DFT results

CsRbTc2I6 [Fm-3m] by r²SCAN+rVV10 => largest local moment 3.62 μB, magnetization 0.00 T, lowest energy among non-FM spin configurations, referenced to FM -261 meV per magnetic atom
LiFePdF6 [P-421m] by r²SCAN+U => largest local moment 4.03 μB, magnetization 0.00 T, lowest energy among non-FM spin configurations, referenced to FM -46 meV per magnetic atom
vanadium(II) chloride (VCl2) [Pnnm] by r²SCAN => largest local moment 2.45 μB, magnetization 0.00 T, lowest energy among non-FM spin configurations, referenced to FM -9.3 meV per magnetic atom
NiTcF6 [R-3] by r²SCAN+U => largest local moment 1.74 μB, magnetization 0.12 T, lowest energy among non-FM spin configurations, referenced to FM -25.5 meV per magnetic atom
SrFeSi [P4/nmm] by r²SCAN => largest local moment 2.43 μB, magnetization 0.00 T, modulus of the electron spin polarization P(E_F) 0.0 %, lowest energy among non-FM spin configurations, referenced to FM -45 meV per magnetic atom
Ba2MnCrO6 [Fm-3m] by r²SCAN+U => largest local moment 2.55 μB, magnetization 0.10 T, modulus of the electron spin polarization P(E_F) 100 %, lowest energy among non-FM spin configurations, referenced to FM -74 meV per magnetic atom
lutetium manganite (LuMnO3) [Pnma] by GGA-PBE => largest local moment 3.02 μB, magnetization 0.00 T, lowest energy among non-FM spin configurations, referenced to FM -41 meV per magnetic atom [observed: ordered moment = 3.37 μB (for Mn, 8 K, neutron powder diffraction)]
LiCoCrO3(PO4) [P1] by r²SCAN+U => largest local moment 2.56 μB, magnetization 0.00 T, lowest energy among non-FM spin configurations, referenced to FM -2.4 meV per magnetic atom
LiFeSi2O6 [P32] by r²SCAN+U => largest local moment 3.80 μB, magnetization 0.00 T, lowest energy among non-FM spin configurations, referenced to FM -6 meV per magnetic atom
Ca2NiN2 [I4/mmm] by r²SCAN+rVV10 => largest local moment 1.09 μB, magnetization 0.00 T, lowest energy among non-FM spin configurations, referenced to FM -63 meV per magnetic atom
Cu2MnF6 [P-3m1] by GGA-PBE => largest local moment 2.84 μB, magnetization 0.18 T, lowest energy among non-FM spin configurations, referenced to FM 0.0 meV per magnetic atom
CsCoFeO4 [I-4] by r²SCAN => largest local moment 3.23 μB, magnetization 0.00 T, lowest energy among non-FM spin configurations, referenced to FM -684 meV per magnetic atom
antiperovskite Mn3AgN [Pm-3m] by GGA-PBE => largest local moment 2.81 μB, magnetization 0.00 T, modulus of the electron spin polarization P(E_F) 0.0 %, lowest energy among non-FM spin configurations, referenced to FM -78 meV per magnetic atom [observed: ordered moment = 3.1 μB (powder, for Mn, 4.2 K, neutron diffraction)]
Na4Fe5O10 [P-1] by r²SCAN+U (remark: the magnetic order is undecided) => largest local moment 3.99 μB, magnetization 0.00 T, lowest energy among non-FM spin configurations, referenced to FM -1 meV per magnetic atom
Cs2CrF4 [P21/c] by r²SCAN+U+rVV10 (remark: the magnetic order is undecided) => largest local moment 3.00 μB, magnetization 0.00 T, lowest energy among non-FM spin configurations, referenced to FM 0.0 meV per magnetic atom
TiVNi6 [P63/mmc] by r²SCAN => largest local moment 1.03 μB, magnetization 0.13 T, modulus of the electron spin polarization P(E_F) 74 %, lowest energy among non-FM spin configurations, referenced to FM 26 meV per magnetic atom